DFT results

| Crystal | Space group | Case | Functional | Remark | Result | measured |
|---|---|---|---|---|---|---|
| the gas-phase dissociation Al2Me6 → AlMe3 + AlMe3 | - | - | PBE0-D3(BJ)//ωB97X-D3(BJ) | not checked against measurements | bond dissociation energy at 0 K 0.95 eV | - |
| clean TiN(100) | - | Cl atom (bonded to Mo, and to Ti of the surface; one of 2 alike) of intact adsorbed MoO2Cl2, coverage 0.86 per nm² | r2SCAN ΔSCF on r2SCAN+rVV10 geometries | not checked against measurements | core-level Cl 2p3/2 binding-energy shift (relative to Cl bonded to Mo in gaseous MoO2Cl2, after adding the adsorbate-free surface's work function) -4.88 eV; initial-state part of the Cl 2p3/2 shift (relative to Cl bonded to Mo in gaseous MoO2Cl2, after adding the adsorbate-free surface's work function) -2.64 eV; final-state (screening) part of the Cl 2p3/2 shift (relative to Cl bonded to Mo in gaseous MoO2Cl2, after adding the adsorbate-free surface's work function) -2.24 eV | - |
| substrate-free ZrO$_2$ film with a thickness of 6 cation layers, cut parallel to the (100) plane of the polar Pca21 crystal | - | polar axis c, 2×1 cell, bare | r2SCAN+rVV10 | not checked against measurements | surface energy (mean of both faces) 1.77 J/m2; energy relative to the bulk monoclinic (P21/c) phase 507.5 meV per cation; energy of the crystal that it was cut from relative to the bulk monoclinic (P21/c) phase 34.8 meV per cation; magnitude of the difference between its faces' vacuum levels 0.00 eV | - |
| gas-phase reaction cyclo[C(CO)CHCHCHCH] → cyclo[CCHCHCHCH] + CO | - | - | r2SCAN+rVV10//PBE0-D3(BJ) | not checked against measurements | reaction enthalpy at 298 K 336.3 kJ/mol | - |
| Al2La | Fd-3m | Al-La divacancy | PBEsol | not checked against measurements | binding energy (positive if they attract) (Al vacancy and La vacancy) 0.23 eV | - |
| oxygen interstitial (O_i) in a-In-Ga-Zn-O with In:Ga:Zn = 10:1:1 | - | at a site where it rests at charge 0 as a peroxide ion, with O bonded to In at 2.23 Å, In at 2.25 Å, and O bonded to Zn at 1.97 Å, In at 2.26 Å, In at 2.41 Å | HSE06 (relaxed in HSE06) | a learned potential made the glass; not checked against measurements, and a related check on crystals missed; one site in one model | transition level below conduction band (0/-1) 0.19 eV; transition level below conduction band (-1/-2) 0.65 eV; transition level above valence band (0/-2) 1.73 eV; transition level above valence band (0/-1) 1.96 eV; transition level above valence band (-1/-2) 1.50 eV | - |
| cyclo[BBB] adsorbed on Ru(10-15) | - | - | rev-vdW-DF2 | - | shortest bond from adsorbate B to surface Ru 2.06 Å; longest B-B bond length within the adsorbate 1.74 Å | - |
| free pair of neutral nitrogen and tellurium atoms | - | lowest electronic state found, relative to the separate atoms | scalar-relativistic CCSD(T) | not checked against measurements | interaction energy (0.15 Å apart) 11840.3 eV; interaction energy (0.2 Å apart) 6855.1 eV; interaction energy (0.25 Å apart) 4242.9 eV; interaction energy (0.3 Å apart) 2790.0 eV; interaction energy (0.35 Å apart) 1940.7 eV; interaction energy (0.4 Å apart) 1405.6 eV | - |
| 4H-silicon carbide | P6$_3$mc | $\mathrm{Ru_{i}}$ defect, in its lowest form at each charge | HSE06 | not checked against measurements | lowest principal value of the elastic dipole (positive if it expands the crystal) (charge +1, Fermi level at the valence band top) 10.4 eV; middle principal value of the elastic dipole (positive if it expands the crystal) (charge +1, Fermi level at the valence band top) 19.6 eV; highest principal value of the elastic dipole (positive if it expands the crystal) (charge +1, Fermi level at the valence band top) 25.7 eV | - |
| an O vacancy in amorphous In-Ga-Zn oxide (In:Ga:Zn = 3:1:1) | - | 168-atom sample no. 3 | r2SCAN + transition-state theory | a learned potential made the glass; not checked against measurements | activation energy of the defect's diffusivity (charge +2, 100 to 400 °C) 1.22 eV; log10 of the diffusivity's Arrhenius prefactor in cm²/s (charge +2, 100 to 400 °C) -2.5 | - |
| intermediate in the aqueous cleavage of the Si-O bond of Si(NH2)(OH)2-OSiH3 (a cluster model of silicon oxynitride) by F⁻ | - | 3 further explicit waters, etchant at 1 mol/L, associative path; at this point: adduct | B3LYP-D4/C-PCM | - | Si-O distance (bond to the leaving group) 1.758 Å; Si-F distance (new bond) 1.763 Å; angle between the new bond and the bond to the leaving group 179 degrees | - |
| amorphous InGaZnO4 (cooled at 3 K/ps) | - | Zn atom (bonded to 5 O at 1.95 to 2.31 Å), defect-free, quenched sample 5 | LAK on r2SCAN geometries | such values missed their lab check; a learned potential made the glass | quadrupole coupling C_Q of ⁶⁷Zn -15.8 MHz | - |
| titanium disilicide (TiSi$_2$) | Fddd | C54 structure, axes b < a < c, in shear on (011) along [01-1], other stresses relaxed | r²SCAN | not checked against measurements; in r2SCAN an instability sets in before the peak | engineering shear strain at the peak stress 24.5 % | - |
| alpha-quartz SiO2 | P3221 | Al on Si's site next to interstitial F, charge +1, spin 1/2, about C1 symmetry, nucleus: Si with 4 O at 1.59 to 1.66 Å, 1.66 Å from the atom with the most spin | DD-PBE0 on HSE06 geometries | a lower, rearranged state exists; HSE06, which gave the structure, may spread the hole too far | net spin on the atom (in its Voronoi cell) -0.013 electrons | - |
| silicon (Si) | Fd-3m | substitutional In solute on the Si site at a coherent (111) twin boundary, charge 0, with its carrier, as in a heavily doped crystal | HSE06 on r2SCAN geometries (VASP) | not checked against measurements; the cell has little or no gap | segregation energy (on the site nearest the fault plane, negative if bound) -0.108 eV | - |
| Ag2 Ge1 Li1 | Fm-3m | - | PBEsol | - | lattice constant a 6.3017 Å | a = 6.326 Å (diffraction) |